Calculated properties

crystal; space group; case; method; remark; result; expt.
NaBrF; I4/mmm; -; DFT (r2SCAN); doubtful: it includes the strain energy of another functional's geometry; formation energy from the elements -1.90 eV atom⁻¹; -
InCuP2O6; C2; -; MACE-MPA-0+D3(BJ) (machine-learned potential); -; formation energy from the elements -1.61 eV atom⁻¹; -
WMo3S8; Pmm2; ε_biax = +2% in the (010) plane; optB86b-vdW; -; calculated smallest direct gap 1.182 eV; -
Mo5B2Si T2 phase; -; -; DFT (PBEsol); -; volume 12.4 Å3/atom; volume 12.47 Å³/atom (diffraction)
Ni2GeSi; Pmn21; -1.2% [100] uniaxial strain; RPBE; -; calculated band gap 0.00 eV; -
TiNbSiGe; Pmm2; -; DFT (PBE); -; calculated band gap 0.00 eV; -
Lu2ScAl9; P-3m1; -; DFT (PBE); -; electronic density of states near the Fermi level (within about 0.4 eV) 0.347 states/eV per atom; -
Al2NP; R3m; +3% biaxial strain in the (0001) plane; DFT (PBEsol); -; "unit-cell parameter a 3.549 angstrom; c-axis lattice parameter 17.20 angstrom; density ρ 2.628 g/cm^3; avg. NN distance rNN 2.046 angstrom; shortest Al–X distance (X in the first shell) 1.899 angstrom; longest Al bond length in the first coordination shell 2.108 angstrom"; -
tetragonal K2TeBr6; -; -; DFT (r2SCAN); doubtful; directionally averaged hole effective mass (harmonic mean) 2.453 mₑ; -
BaSrTi2O6; P4/mmm; -1.5% [001] uniaxial strain; PET-OMat-S (machine-learned potential); -; "strain energy 2.248 meV per atom; axial stress under uniaxial loading (tensile positive) -3.847 GPa"; -
IrCu5; R-3m; -; MACE-MPA-0 (machine-learned potential); -; volume 13.6 Å3/atom; -
Cs2BiAsO4; C2; -; PBE+U; -; calculated band gap 2.33 eV; -
RuBr3; P63/mcm; ε_biax = -1.2% in the (0001) plane; DFT (LDA); -; "electronic density of states near the Fermi level (within about 0.2 eV) 0.649 states/eV per atom; strain energy 1.334 meV per atom; mean in-plane stress σ∥ (positive = tensile) -0.845 GPa"; -
Ba3SrTa2O9; P63/mmc; -; DFT (r2SCAN); -; directionally averaged hole effective mass (harmonic mean) 2.623 mₑ; -
KBBF (KBe2BO3F2); -; ε_biax = -1.5% in the (0001) plane; PBE0@PBE; -; calculated band gap 8.48 eV; unstrained KBe2BO3F2 (R32): optical gap 8.45 eV (UV absorption edge)
BiSbSe3; R3m; -; MACE-MPA-0+D3(BJ) (machine-learned potential); -; "G_Hill 16.28 GPa; Hill-averaged Young's modulus 42.41 GPa; stiffness matrix element C11 70.57 GPa; stiffness matrix element C12 27.45 GPa; stiffness matrix element C13 25.46 GPa; stiffness matrix element C33 38.98 GPa"; -